Simulation summary

At the r2SCAN level, PdHfTi2S6 in Cm shows a theoretical E_g of 0.27 eV.
According to r2SCANh, UHf23CO23N16 in Pm has a theoretical E_g of 2.62 eV.
According to r2SCAN, Al₂SiO₅ in C2/c has a theoretical E_g of 6.20 eV. As measured, Al2SiO5 (Pnma) has a band gap of 9.1 eV (single crystal, XPS valence edge plus core-level electron energy loss onset).
At the r2SCAN+rVV10 level, CsRbSn₂I₄Br₂ in P2₁ shows a theoretical E_g of 1.06 eV.
At the HSE06 level, Tl₂WO₆ in Pbcn shows a theoretical E_g of 1.65 eV.
At the HSEsol level, thiogallate-type CdAl₂S₄ shows a theoretical E_g of 3.96 eV. As measured, CdAl2S4 (I-4) has a band gap of 3.82 eV (single crystal, 295 K, transmittance and reflectance).
According to r2SCAN+U, Rb₂CrO₄ in Fddd has a theoretical E_g of 3.39 eV.
According to r2SCAN+rVV10, Sr₅Ir₄As₄Br₂F₄ in I4/mmm has a theoretical E_g of 0.00 eV.
At the HSE06 level, Cs2CuNbOTe3 in P21/c shows a theoretical E_g of 2.20 eV.
At the HSE06 level, GdHf6TaO16 in P1 shows a theoretical E_g of 5.24 eV.
According to HSE06, FrAc₂SbTe₂ in P6₃/mmc has a theoretical E_g of 1.27 eV.
At the r2SCAN level, CaAg₃HfTa₃O₁₂ in R3c shows a theoretical E_g of 2.87 eV.